BEEF-vdW predicts that Ir₂EuSi₂ (space group I4/mmm, tetragonal) has a formation energy from the elements of -0.92 eV atom⁻¹.
r²SCANh predicts that NaCl-type NdN has a formation energy from the elements of -1.61 eV atom⁻¹. Experiment gives it a formation enthalpy of -327 kJ/mol, or -1.69 eV/atom (rock salt).
r²SCAN+D3 gives Ag₂RbSbS₄ (space group P3₂21, trigonal) a formation energy from the elements of -0.49 eV atom⁻¹.
rVV10 gives Heusler InMnNi₂ a formation energy from the elements of -0.04 eV atom⁻¹. Experiment gives InMnNi2 (Fm-3m) a formation enthalpy of -97.99 kJ/mol, or -0.2539 eV/atom (298 K, direct reaction calorimetry).